Simulation summary

Compound; Space group; Case; Method; Remark; Result; experiment
Sr2Ir3CuGa4; P-4m2, #115; Ca incorporated on the Sr sublattice, 25% Ca; OFR2; -; density of states within about 0.4 eV of the Fermi level 0.460 states/eV per atom; -
Hg3ZnTe4; I-42m, #121; Cd incorporated on the Hg sublattice (site 1 of 2), 1 in 12; DFT-r2SCAN; -; substitution energy -0.74 eV; -
Mg4PtPdGe2; P-6m2; -; DFT-PBEsol; -; "elastic constant C33 148.7 GPa; elastic constant C44 44.51 GPa; Poisson's ratio (Hill average) 0.269; longitudinal speed of sound in a polycrystal 4.928 km/s; transverse speed of sound in a polycrystal 2.769 km/s; elastic Debye temperature 352.8 K"; -
Au6Ag2Zn3; C2/m; (100) surface, 4.6 Å film; DFT-HSE06; doubtful: it includes the strain energy of another functional's geometry; surface energy 0.95 J/m2; -
Ruddlesden–Popper Sr3Ti2O7; I4/mmm, #139; Mo incorporated on the Sr sublattice (12-fold site), 1 in 12; DFT-PBEsol; -; substitution energy 7.73 eV; -
GaBNP; -; neutral N vacancy in a sheet, 32-atom cell; DFT-PBEsol; -; "calculated widest gap near the Fermi level 1.367 eV; calculated gap between filled and empty levels 0.124 eV"; -
Ca3PdGa3Ge2; P31m, #157; Sn incorporated on the Ge sublattice, 1 in 6; optB88-vdW; doubtful: it includes the strain energy of another functional's geometry; substitution energy 0.42 eV; -
Ba2Sr2P2O; I4/mmm; -; SevenNet-l3i5 (machine-learned potential); without LO-TO splitting; highest zone-center phonon frequency 325 cm-1; -
Au4Ag7; P-6m2, #187; -; DFT-r2SCAN; -; "lattice constant a 9.124 Å; lattice constant c 2.814 Å"; -
La3MnAlS7; P63, #173; -; DFT-r2SCAN; not the ground state; formation energy -2.09 eV/atom; -
MoSn5; I4/mcm; neutral Mo-on-Sn antisite (9-fold site), 24-atom cell, Mo-rich; optB88-vdW; doubtful: it includes the strain energy of another functional's geometry; formation energy 1.85 eV; -
TlCuF3(100) surface; I4/mcm, #140; 5.9 Å film; HSE12s; doubtful: it includes the strain energy of another functional's geometry; surface energy 0.19 J/m2; -
AuSn2Sb; R3m; neutral Sn interstitial, 28-atom cell, from the pure elements; DFT-PBEsol; doubtful: the cell, or its vacuum, may be too small for this result; formation energy 0.20 eV; -
AgCu5Zn4; P4/mmm; -; PET-OMAD-S (machine-learned potential); -; formation energy -0.07 eV/atom; -
Pt4Pd5Ge4; P-1, #2; neutral Ge-site vacancy, 26-atom cell; DFT (LDA); -; density of states within about 0.4 eV of the Fermi level 0.439 states/eV per atom; -
Y4GaTeSe2; P2/m; Al substituting for Ga, 1 in 4; DFT-PBEsol; -; substitution energy 0.89 eV; -
Ag5PdAl; P1; -; DFT-PBEsol; -; "density of states within about 0.4 eV of the Fermi level 0.311 states/eV per atom; energy of mixing from Ag6Al and Pd6Al in the R-3 structure -25.35 meV/atom"; -
GaS; R-3m, #166; Ta incorporated on the Ga sublattice, 1 in 14; r²SCAN+D3(BJ); -; "net spin moment of the cell 2 μB; largest spin moment on one atom 0.976 μB"; -
MgCd6S3Te4; R3m, #160; neutral Cd-site vacancy (site 3 of 6), 42-atom cell; r²SCAN+D3(BJ); doubtful: the moment doesn't fit the electron count, so bands are partly filled on this k-mesh; "net spin moment of the cell 0.750 μB; largest spin moment on one atom 0.113 μB"; -
ScVO4; C2/c, #15; Ag incorporated on the vanadium sublattice, 1 in 4; DFT-r2SCAN; doubtful: two programs disagree under PBEsol; substitution energy 11.96 eV; -
LaFe3Ge2; P63/mmc, #194; neutral O interstitial, 36-atom cell; DFT-r2SCAN; doubtful; net spin moment of the cell 42.86 μB; -
Ti2FePt(110) surface; P4/mmm, #123; 8.1 Å film; DFT-PBEsol; -; work function 4.36 eV; -
orthorhombic black P; -; -; r²SCAN+D3(BJ); -; "lattice constant a 3.288 Å; lattice constant b 10.60 Å; lattice constant c 4.441 Å"; a = 3.314, b = 10.48, c = 4.375 Å (A17 orthorhombic, 300 K, high-pressure powder XRD, on the paper's own axes)
W2S3Te; P2/m; sheet, 2 layers; TASK; -; mean electron effective mass 0.53 m_e; -
NaLi7O8; Imm2, #44; -; DFT-r2SCAN; -; formation energy -1.49 eV/atom; -
ZrTaC; P2/m, #10; -; DFT-HSE06; -; calculated band gap 0.00 eV; -
FrRb2Ag3Sb2; R-3m, #166; neutral Sb-on-Ag antisite, 32-atom cell, from the pure elements; DFT-HSE06; doubtful: it includes the strain energy of another functional's geometry; formation energy 1.44 eV; -
Fe3Ge; Pm-3m; Sc substituting for Fe, 1 in 24; MACE-MPA-0 (machine-learned potential); -; substitution energy -0.25 eV; -
Rh2As2TeSe; P21; -; DFT-HSE06; -; "shear modulus (Hill average) 91.92 GPa; Young's modulus (Hill average) 226.8 GPa; energy of mixing from RhAsTe and RhAsSe in the P213 structure 25.86 meV/atom; Poisson's ratio (Hill average) 0.234; longitudinal speed of sound in a polycrystal 5.607 km/s; transverse speed of sound in a polycrystal 3.304 km/s"; -
Au6AgIn3; P21/m, #11; neutral Ag-on-In antisite (next to 7 Au and 1 In), 40-atom cell; DFT-PBEsol; -; "mean outward shift of the defect site's first shell of neighbours -0.043 Å; largest shift of a host atom 0.167 Å"; -
CuAl4(10-11) surface; R-3m, #166; 7.3 Å film; EAM (force field); -; surface energy 1.13 J/m2; -
Rh5Zn(101) surface; P4/mmm, #123; 13.1 Å film; DFT-PBEsol; -; calculated band gap 0.00 eV; -